DFT results

AlSbSeTe2 in R3m | r2SCAN+rVV10 (remark: doubtful: it includes the strain energy of another functional's geometry) | E_form -0.37 eV/atom
L12 Ni3Ge | DFT (PBE) | calculated density 9.023 g/cm3 | mean NN distance 2.529 Å | unit-cell edge length a 3.577 Å | mean distance d_avg of the 12 nearest atoms from the Ni site 2.529 Å [measured: a = 3.57 Å (ordered Cu3Au type)]
Ga5AlP4As2 in P3m1, -1.6% uniaxial strain along [11-20] | DFT (PBEsol) | V/N 21.4 A^3/atom
Y2ScInN4 in P2/m | GW (G0W0@PBE) | calculated bandgap energy 1.47 eV
Ag2Cu2Al3 in I4mm | SevenNet-l3i5 (machine-learned potential) (remark: doubtful: it relaxed to a cell whose proportions differ from the given one's by over 8%) | E_form -0.12 eV/atom
AlB5N6 in R32, +1% biaxial strain in the (0001) plane | DFT-LDA | mh* (harmonic average over directions) 0.979 m_0
hexagonal Gd2O3, -1.5% uniaxial strain along [1-100] | DFT (PBEsol) | maximum atom-resolved spin moment 6.757 μ_B | ΔE vs. the undeformed cell 1.026 meV/atom | σ_uniaxial (tensile > 0) -1.539 GPa
ZrMoSiGe in P4/mmm | PW91 | density of electronic states g(E) within roughly 0.2 eV on either side of the Fermi level 0.687 states/eV per atom
RuNi3Ge4 in Pm | DFT (PBEsol) | shortest bond length from Ni to its first coordination sphere 2.326 Å | longest center-to-vertex distance in the Ni coordination polyhedron 2.885 Å
Sn2SSeTe2 in P3m1 | PBE+D3(BJ) | calculated density 6.192 g/cm3 | mean NN distance 2.804 Å | unit-cell edge length a 3.915 Å | lattice parameter c 24.40 Å
LaYCo4Au4As4 in Pm | DFT (PBEsol) | magnetic moment per atom 0.08 μB/atom
VS2 in P-3m1, on the lattice of HfS2 | PBE+D3(BJ) | magnetic moment per atom 0.34 μB/atom
ScGe2SbS5 in P3m1 | revPBE (remark: doubtful) | CBM effective mass 0.79 m_0
NaCuO in P4/mmm | DFT (PBE) | CBM effective mass 0.54 m_0
Co2FeAl3O8 in R-3m | PBE+U | unit-cell edge length a 5.809 Å | lattice parameter c 14.49 Å
LaNiZnSi in Cmmm | PW91 | density of electronic states g(E) within roughly 0.2 eV on either side of the Fermi level 0.780 states/eV per atom
Ba2ZrTiO6 in P4/mmm, -1.5% biaxial strain in the (001) plane | rigid-ion Morse (force field) | ΔE vs. the undeformed cell 6.809 meV/atom | mean in-plane stress (negative in compression) -5.418 GPa
InAl5P6 in P3m1 | MACE-MPA-0+D3(BJ) (machine-learned potential) | V/N 21.1 A^3/atom
As4OSe4Te in Cm | PBE+D3(BJ) | average distance from the As site to its first coordination shell 2.626 Å
C14 YMg2 | DFT (PBEsol) | V/N 25.3 A^3/atom [measured: volume = 25.65 Å³/atom (diffraction)]
HfSnS4 in I-4m2 | DFT (r2SCAN) | unit-cell edge length a 4.995 Å | lattice parameter c 12.18 Å | calculated density 4.650 g/cm3 | mean NN distance 2.511 Å
Ge3Si3N8 in C2, +1% biaxial strain in the (010) plane | DFT (PBE) (remark: doubtful) | mh* (harmonic average over directions) 1.436 m_0
Ni2GeSi in P21 | DFT (r2SCAN) (remark: doubtful: it includes the strain energy of another functional's geometry) | E_form -0.21 eV/atom
W2MoS6 in Cm, -1.2% biaxial strain in the (001) plane | PBE+D3(BJ) | V/N 16.9 A^3/atom
GaAlO3 in Cm, +1.5% uniaxial strain along [001] | HSE06@PBE | calculated min. direct gap 5.117 eV [measured: GaAlO3 (alloy, R-3c): band gap = 6.45 eV (film, XPS energy-loss onset)]
Pd in Fm-3m | DFT (PBEsol) | calculated density 12.14 g/cm3 | mean NN distance 2.741 Å | unit-cell edge length a 3.876 Å | mean distance d_avg of the 12 nearest atoms from the Pd site 2.741 Å [measured: density = 12 g/cm³ (near STP), a = 3.891 Å]
Ta6CN2 in P312 | DFT (PBEsol) | E_form -0.95 eV/atom
Ta2NbWO8 in Imm2, -1.6% biaxial strain in the (001) plane | DFT (PBEsol) | unit-cell edge length a 6.842 Å | unit-cell edge length b 6.845 Å | lattice parameter c 5.858 Å | calculated density 9.282 g/cm3 | mean NN distance 1.976 Å | shortest bond length from O to its first coordination sphere 1.918 Å
Ba2TaTiO6 in Fm-3m | RPBE (remark: doubtful: it includes the strain energy of another functional's geometry) | E_form -2.79 eV/atom
In2GaAlO6 in R3 | r2SCAN+rVV10 | calculated min. direct gap 2.944 eV
TiNiCuAl in P4mm | PET-OMat-S (machine-learned potential) | lowest Γ-point phonon frequency excluding acoustic modes (imaginary reported as negative) 144.5 cm⁻¹
In8SeS4Te3 in Cmm2 | rSCAN (remark: doubtful: it includes the strain energy of another functional's geometry) | E_form -0.46 eV/atom